Benchmark for C10H10Cl6N2O2U (P-1)

### Volume
| source | value | notes |
|---|---|---|
| r2SCAN+rVV10 | 14.15 Å³/atom | calculated |
| lab | 14.89 Å³/atom | 293 K, diffraction |